Simulation summary

At the r²SCAN level, Ca6ZrSe8 (Fm-3m) (+1.2% biaxial strain in the (111) plane) shows a lowest zone-center optical phonon frequency (negative if imaginary) of 77.51 cm^-1, a mean electronic dielectric constant ε_∞ of 5.305 and a directionally averaged long-wavelength refractive index of 2.303.

At the r²SCAN+D3(BJ)-ATM level, Sr4SeS5 (Cm) shows a lowest zone-center optical phonon frequency (negative if imaginary) of 55.32 cm^-1, a mean electronic dielectric constant ε_∞ of 5.899 and a directionally averaged long-wavelength refractive index of 2.429.

At the HSE06 level, CoHf2 (I4/mcm) shows a lowest zone-center optical phonon frequency (negative if imaginary) of 73.94 cm^-1.

According to PBEsol, MgO8P2Sn (C2/m) has a lowest zone-center optical phonon frequency (negative if imaginary) of 143.4 cm^-1, a mean electronic dielectric constant ε_∞ of 3.107 and a directionally averaged long-wavelength refractive index of 1.763.

At the PBEsol level, MoReV2 (F-43m) (same cell size and shape as V2MoCr) shows a lowest zone-center optical phonon frequency (negative if imaginary) of 237.6 cm^-1.

At the HSEsol level, As2Ga3N (P3m1) shows a lowest zone-center optical phonon frequency (negative if imaginary) of 56.93 cm^-1.

At the r²SCAN level, GeHfO8Zr2 (P-42m) shows a lowest zone-center optical phonon frequency (negative if imaginary) of 120.4 cm^-1, a mean electronic dielectric constant ε_∞ of 4.754, a directionally averaged long-wavelength refractive index of 2.180 and a n_e − n_o of -0.009.

According to PET-OMat-S (machine-learned potential), Pt3Y2Zn (R-3m) has a lowest zone-center optical phonon frequency (negative if imaginary) of 43.32 cm^-1.

At the LDA level, BrClGe (C2/m) shows a lowest zone-center optical phonon frequency (negative if imaginary) of 60.16 cm^-1.

At the PET-OMAD-S (machine-learned potential) level, C3TaTiW (R3) shows a lowest zone-center optical phonon frequency (negative if imaginary) of 164.9 cm^-1.

At the r²SCAN level, CdCu2GeS2Se2 (Fmm2) (biaxially strained by -2.4% in the (001) plane) shows a lowest zone-center optical phonon frequency (negative if imaginary) of 52.09 cm^-1.

At the PBEsol level, Al2Ca2Se5 (Ima2) shows a lowest zone-center optical phonon frequency (negative if imaginary) of 29.42 cm^-1.

According to r²SCAN, monoclinic NiTi (+2% strain along [100], no Poisson relaxation) has a lowest zone-center optical phonon frequency (negative if imaginary) of 152.0 cm^-1.

According to PET-OMat-S (machine-learned potential), ordered Hf0.5Zr0.5NbV2Ge2 (I4mm) has a lowest zone-center optical phonon frequency (negative if imaginary) of 96.40 cm^-1.

At the PET-OMat-S+D3(BJ) (machine-learned potential) level, Sb3ScSeTe5 (Pm) shows a lowest zone-center optical phonon frequency (negative if imaginary) of 43.21 cm^-1.

At the PET-OMat-S+D3(BJ) (machine-learned potential) level, α-Bi2O5Se (biaxially strained by +0.8% in the (100) plane) shows a lowest zone-center optical phonon frequency (negative if imaginary) of -31.60 cm^-1.

According to HSE06, AuHfPt2 (I4/mmm) has a lowest zone-center optical phonon frequency (negative if imaginary) of 110.3 cm^-1.

According to HSE06, FeSi-type AlPt has a lowest zone-center optical phonon frequency (negative if imaginary) of 96.12 cm^-1.

According to PET-OMat-S (machine-learned potential), CInTiW (P6_3mc) has a lowest zone-center optical phonon frequency (negative if imaginary) of 58.15 cm^-1.

According to r²SCAN, CGe4Si (I-4m2) (at a pressure of 3 GPa) has a lowest zone-center optical phonon frequency (negative if imaginary) of 87.19 cm^-1.

At the MACE-MPA-0 (machine-learned potential) level, CHf3N2V (I4mm) shows a lowest zone-center optical phonon frequency (negative if imaginary) of 123.4 cm^-1.

When unstrained LaNbO4 (fergusonite, C2/c) is measured, the refractive index is 2.094 (single crystal, middle principal value). According to r²SCAN, tetragonal LaNbO4 (-1.5% axial strain in the [001] direction) has a lowest zone-center optical phonon frequency (negative if imaginary) of 91.00 cm^-1, a mean electronic dielectric constant ε_∞ of 4.358, a directionally averaged long-wavelength refractive index of 2.087 and a n_e − n_o of -0.053.

At the PBEsol level, AgCa2NRh (P4/mmm) shows a lowest zone-center optical phonon frequency (negative if imaginary) of 38.29 cm^-1, a phonon resistivity ρ_ph perpendicular to c at room temperature of 25.57 micro-ohm cm, a phonon contribution to the c-axis resistivity at room temperature of 3.416 micro-ohm cm, an e-ph coupling constant of 0.173 and an average distance an electron travels between collisions at room temperature of 17.93 nm.

According to PET-OMAD-S (machine-learned potential), AsLiSSe (Pm) has a lowest zone-center optical phonon frequency (negative if imaginary) of 98.91 cm^-1.

When unstrained AlCuO2 (R-3m) is measured, the electronic permittivity is 5.1 (single crystal, in the basal plane, fit to refractive-index dispersion from interference fringes). According to PBEsol, 2H-AlCuO2 (biaxially strained by -1.2% in the (11-20) plane) has a lowest zone-center optical phonon frequency (negative if imaginary) of 67.75 cm^-1, a mean electronic dielectric constant ε_∞ of 5.742 and a directionally averaged long-wavelength refractive index of 2.396.

At the r²SCAN level, Cd3Hg2SeTe4 (I-4m2) shows a lowest zone-center optical phonon frequency (negative if imaginary) of 19.17 cm^-1.

According to SevenNet-l3i5 (machine-learned potential), AuPdZr4 (Cmmm) has a lowest zone-center optical phonon frequency (negative if imaginary) of 58.63 cm^-1.

At the rev-vdW-DF2 level, Pd2V (Immm) shows a lowest zone-center optical phonon frequency (negative if imaginary) of 135.2 cm^-1.

According to HSE06, I3NaV (P6_3/mmc) (remark: not the ground state) has a lowest zone-center optical phonon frequency (negative if imaginary) of -81.44 cm^-1.

At the HSE06 level, Cs2YbCl4 (I4/mmm) (at 4.5 GPa) shows a lowest zone-center optical phonon frequency (negative if imaginary) of 44.84 cm^-1.

At the PET-OMat-S (machine-learned potential) level, double perovskite Sr2AlTaO6 (Fm-3m) shows a lowest zone-center optical phonon frequency (negative if imaginary) of 29.62 cm^-1.

At the PBEsol level, ordered AlP0.5As0.5 (R3m) shows a lowest zone-center optical phonon frequency (negative if imaginary) of 85.51 cm^-1, a mean electronic dielectric constant ε_∞ of 8.931, a directionally averaged long-wavelength refractive index of 2.988 and a n_e − n_o of 0.001.